First-principles data

GGA-PBEsol run on Mn₃Ni [Fmmm], substitutional Co impurity at the Ni site, on 1 of 8 sublattice sites (remark: doubtful) finished: a-axis length = 4.943 Å, lattice constant b = 4.944 Å, cell parameter along the c axis = 13.84 Å, mean dopant-site bond length (CN = 12) = 2.454 Å, relative change in volume per atom = -0.299 %
WC run on NaLa₂TlSe₂S₂ [P2/m] finished: electron effective mass = 0.71 mₑ
WC run on SrCa2Au3 [P4/mmm], (101) surface, 13.8 Å film finished: surface formation energy = 1.15 J m⁻²
HSE run on Pd₅CuSn₂ [Pbam], neutral interstitial N, 32-site supercell, all Δμ = 0 relative to the elemental phases (remark: doubtful: it includes the strain energy of another functional's geometry) finished: energy of formation = 3.62 eV
PET-MAD-S 1.6 (machine-learned potential) run on TiRu4Al3 [I4/mmm], neutral Ti vacancy, 32-atom cell, from the pure elements finished: energy of formation = 5.24 eV
GGA-PBEsol run on Ti₆Ga₂As [P6̄2m], (101̄0)-oriented surface, t_film = 12.1 Å finished: surface formation energy = 2.32 J m⁻²
HSE run on cuprous hexafluoroantimonate (CuSbF₆) [Fm3̄m], neutral F vacancy defect, 32 atoms per supercell finished: electronic DOS in a window of about ±0.4 eV centered on the Fermi energy = 0.071 states/eV per atom, spin polarisation of the electronic states near the Fermi level = -87.53 %, net spin magnetisation per cell = 1 Bohr magnetons, maximum spin magnetic moment on a single atom = 0.590 Bohr magnetons
LDA run on D024 ZrPt₃ [P6₃/mmc], (0001)-oriented surface, t_film = 20.8 Å finished: theoretical bandgap energy = 0.00 eV
r²SCAN run on Zr₄O [R3̄], neutral O vacancy defect (site 1 of 2), 30 atoms per supercell finished: mean outward displacement of first-shell atoms from the defect site = 0.014 Å, maximum atomic displacement in the host lattice = 0.042 Å
GW (G0W0@PBEsol) run on Zn6S3Se2Te [P3m1] finished: theoretical width of the largest electronic gap close to E_F = 1.044 eV, theoretical E_gap (HOMO-LUMO) = 1.044 eV
GGA-PBEsol run on Ti3As [I-4], V substituting for Ti (next to 2 As and 10 Ti), 1 in 24 finished: substitutional energy = 0.45 eV
GGA-PBEsol run on Pt₃Cu₂In [Cmmm] finished: minimum optical phonon frequency ω_min at the Γ point (imaginary modes negative) = 77.38 cm^-1
HSE run on Ga₂Al₂PAs₃ [Cm], neutral As vacancy defect (site 4 of 4), 32-site supercell, all Δμ = 0 relative to the elemental phases (remark: doubtful: it includes the strain energy of another functional's geometry) finished: energy of formation = 4.30 eV
MACE-MPA-0 (machine-learned potential) run on LaAg₂SnGe [I4mm], substitutional Si impurity at the Ge site, on 1 of 5 sublattice sites finished: substitutional energy = 0.08 eV
GGA-PBEsol run on Sr₂LaAg₆ [P6/mmm], (101̄0)-oriented surface, t_film = 7.1 Å finished: E_vac − E_F = 3.37 eV
GGA-PBEsol run on FeCo₅Ni₂ [I4/mmm], (100)-oriented surface, t_film = 3.5 Å finished: net spin moment = 1.66 Bohr magnetons per atom
r2SCAN+rVV10 run on CdSb₂ [P3̄m1] finished: electronic DOS in a window of about ±0.4 eV centered on the Fermi energy = 0.426 states/eV per atom
HSE12 run on Fe₂Pt₂PdNi [Cm] finished: electronic DOS in a window of about ±0.2 eV centered on the Fermi energy = 0.222 states/eV per atom, spin polarisation of the electronic states near the Fermi level = -22.67 %, maximum spin magnetic moment on a single atom = 3.712 Bohr magnetons
r2SCAN+D3(BJ) run on Cu4In4SeS7 [Imm2] (remark: doubtful: it includes the strain energy of another functional's geometry) finished: energy of mixing ΔE_mix (reference states: CuInS₂ and CuInSe₂, both in space group P4̄m2) = 3.057 meV/atom
GGA-PBEsol run on MnFe [P6̄m2] finished: E_f = -0.07 eV atom⁻¹
r²SCAN run on ScAg₄ [I4/m], (110)-oriented surface, t_film = 4.6 Å finished: E_vac − E_F = 4.06 eV
HSE run on Cd3Zn5S5Se3 [Cm], As substituting for Se (next to 2 Cd and 2 Zn), 1 in 6 finished: substitutional energy = 2.26 eV
r2SCAN+SOC run on Cs2WClBr5 [I4mm], neutral W interstitial, 36-atom cell finished: electronic DOS in a window of about ±0.4 eV centered on the Fermi energy = 0.602 states/eV per atom
HISS run on ordered Zr₀.₄Ti₀.₆N [Immm], (010)-oriented surface, t_film = 8.8 Å finished: theoretical bandgap energy = 0.00 eV
r²SCAN run on Mn₄FePtNi₄ [P4/m], (110)-oriented surface, t_film = 14.1 Å finished: theoretical bandgap energy = 0.00 eV
GW (G0W0@PBEsol) run on beta-indium(II) selenide, neutral Se vacancy defect, 32 atoms per supercell finished: theoretical width of the largest electronic gap close to E_F = 0.796 eV, theoretical E_gap (HOMO-LUMO) = 0.796 eV [measured: undoped InSe (P63/mmc): band gap 1.27 eV (300 K, optical absorption)]
HSE run on NbMoS₂Se₂, substitutional P impurity at the S site (next to 1 Mo and 2 Nb) in a sheet, on 1 of 12 sublattice sites finished: electronic DOS in a window of about ±0.4 eV centered on the Fermi energy = 0.297 states/eV per atom
LDA run on Y₂AuSi₂ [P4/mbm], (100)-oriented surface, t_film = 10.2 Å finished: electronic DOS in a window of about ±0.2 eV centered on the Fermi energy = 0.564 states/eV per atom
B1WC run on GaAlPAs [Cm] finished: theoretical bandgap energy = 2.04 eV
HSE run on orthorhombic BeSiN2 [Pna21], (010) surface, 11.5 Å film finished: ionization potential (IP) = 7.17 eV
rVV10 run on W₂Sn₂Te₅S₃ [P1] finished: mean nearest-neighbor distance d_NN(S) = 2.385 Å
MACE-MPA-0 (machine-learned potential) run on LaPtGa₂ [Cmcm], (001)-oriented surface, t_film = 8.6 Å finished: surface formation energy = 1.01 J m⁻²